First-principles data

r²SCAN run on triclinic In3B2As4Sb in P1, Se-on-As substitution (Se(As)) (site 2 of 4), substitution level 1/16 finished: a-axis length = 3.974 Å, b = 5.624 Å, unit-cell edge length c = 10.80 Å, average distance from the dopant site to its 4 nearest neighbors = 2.684 Å, relative change in volume per atom = 0.419 %
PET-MAD-S 1.6 (machine-learned potential) run on orthorhombic La2Ir3AgSb4 in C222, Ga-on-Sb substitution (Ga(Sb)) (site 3 of 3), substitution level 1/12 finished: ΔE_sub = 0.01 eV
r2SCAN+SOC run on hexagonal ZnTe in P6_3mc, Hg-on-Zn substitution (Hg(Zn)), substitution level 1/18 (remark: doubtful: it includes the strain energy of another functional's geometry) finished: ΔE_sub = 0.74 eV
r²SCAN run on orthorhombic Y8O3N3 in C222 finished: cell volume per atom = 16.6 Å3/atom
r²SCAN run on tetragonal LuMn2Ge2 in I4/mmm finished: DOS near E_F (about ±0.2 eV) = 0.552 states/eV per atom, spin polarization ratio near the Fermi energy = -4.32 %, maximum atom-resolved spin moment = 2.715 μB [expt.: ordered moment 2.32 μB (polycrystal, for Mn, 2 K, neutron powder diffraction)]
HSE run on rock salt SnTe, Nb-on-Sn substitution (Nb(Sn)), substitution level 1/16 (remark: doubtful: the moment doesn't fit the electron count, so bands are partly filled on this k-mesh) finished: theoretical HOMO-LUMO gap = 0.000 eV, net spin magnetic moment per cell = 2.749 μB, maximum atom-resolved spin moment = 2.276 μB
HSE run on ordered Mg0.5Zn0.5Sn2O3, neutral Zn-on-Sn antisite defect (Zn(Sn)) (site 2 of 4) in a sheet, 36-site supercell, all Δμ = 0 relative to the elemental phases finished: energy of formation = 0.07 eV
r²SCAN run on MnNb5Ge2 in P-4m2 finished: ν_H = 0.291, longitudinal sound speed in the polycrystalline material = 6.056 km s⁻¹, aggregate shear-wave velocity V_S = 3.288 km s⁻¹, elastic Debye temperature θ_D = 432.8 K
r2SCAN+D3(BJ)-ATM run on monoclinic GaVO4 in C2/m, (001)-oriented surface, d_slab = 12.4 Å finished: surface energy per unit area = 0.55 J m⁻²
r2SCAN+SOC run on SrIn2I4 in C2/m, (100) surface, 18.2 Å film finished: electron affinity = 3.11 eV
r2SCAN+rVV10 run on triclinic Pb6SSeTe4 in P1 finished: theoretical widest band gap in the vicinity of the Fermi level = 0.827 eV, theoretical HOMO-LUMO gap = 0.827 eV
HSE run on monoclinic KMgSbBr2Cl4 in C2 finished: theoretical E_gap = 4.06 eV
GGA-PBEsol run on monoclinic V3PtN in C2/m (remark: without LO-TO splitting) finished: ω_max(Γ) = 679 cm⁻¹
GFN1-xTB (tight binding) run on NbMo3S2Se6 in Cm (remark: doubtful: it relaxed to a cell whose proportions differ from the given one's by over 8%) finished: DOS near E_F (about ±0.4 eV) = 0.363 states/eV per atom
GGA-PBEsol run on hexagonal CoO in P6_3mc (remark: not the ground state) finished: magnetic moment = 0.57 Bohr magnetons per atom
HSE run on tetragonal Ta2MoRh9 in P4/mmm, neutral missing Rh atom (v(Rh)) (site 4 of 4), supercell size: 48 atoms finished: DOS near E_F (about ±0.4 eV) = 0.425 states/eV per atom
r2SCAN+SOC run on hexagonal Sc3Ru3Ge2Si in P-62m, (10-10)-oriented surface, d_slab = 12.0 Å finished: DOS near E_F (about ±0.2 eV) = 0.446 states/eV per atom
r2SCAN+D3(BJ) run on BS2 in P21/c finished: a-axis length = 6.813 Å, b = 10.54 Å, unit-cell edge length c = 7.710 Å, β angle of the conventional unit cell = 117.6 degrees
r2SCAN+SOC run on La5Sn3I in P63/mcm finished: DOS near E_F (about ±0.4 eV) = 0.792 states/eV per atom
r²SCAN run on HfGe, film with its surfaces parallel to the (001) planes, around 10 angstroms thick, outermost germanium swapped out for lead finished: DOS near E_F (about ±0.2 eV) = 0.552 states/eV per atom
PET-OMat-S (machine-learned potential) run on Ti6N in P-31m finished: elastic constant C44 = 69.25 GPa, highest phonon frequency at q = 0 for the cell used in the calculation = 543.5 cm⁻¹, ν_H = 0.274, longitudinal sound speed in the polycrystalline material = 6.783 km s⁻¹, aggregate shear-wave velocity V_S = 3.787 km s⁻¹, elastic Debye temperature θ_D = 503.6 K
rVV10 run on rhombohedral ZrS2 in R-3m, freestanding sheet, 1 layer thick finished: hole effective mass (harmonic mean over directions) = 0.272 m_e
HSE run on hexagonal Sc2Fe3Cu in P6_3/mmc, (10-10)-oriented surface, d_slab = 8.3 Å finished: magnetic moment = 1.14 Bohr magnetons per atom
rMS-RPBEl run on rhombohedral Ga4BP5 in R3m, (11-20)-oriented surface, d_slab = 7.4 Å finished: electron affinity = 4.07 eV
DFT-LDA run on tetragonal MgAg2Cu in I-4m2, (100)-oriented surface, d_slab = 7.9 Å finished: vacuum work function = 4.30 eV
HISS run on trigonal ordered In0.625Ga0.375Se0.625S0.375 in P3m1 finished: theoretical widest band gap in the vicinity of the Fermi level = 1.719 eV, theoretical HOMO-LUMO gap = 1.719 eV
HSEsol run on rhombohedral Ni2Sn3 in R-3c, (10-11)-oriented surface, d_slab = 10.5 Å finished: vacuum work function = 4.28 eV
HSE run on orthorhombic BeZnSe2 in Pmn2_1, (110)-oriented surface, d_slab = 10.2 Å finished: ionization energy = 5.88 eV
GGA-PBEsol run on trigonal VCo2NiSi5 in P3m1, (11-20)-oriented surface, d_slab = 3.8 Å finished: surface energy per unit area = 2.10 J m⁻²
r²SCAN run on tetragonal Mg2NbPd3 in P4/mmm, (101)-oriented surface, d_slab = 5.6 Å finished: vacuum work function = 3.79 eV
HSE run on Hf4Zr2C5 in R-3m, Nb substituting for Hf (site 1 of 2), 1 in 12 finished: DOS near E_F (about ±0.4 eV) = 0.326 states/eV per atom
GGA-PBEsol run on trigonal LiRaFeF6 in P312, (11-20)-oriented surface, d_slab = 5.3 Å finished: theoretical E_gap = 1.48 eV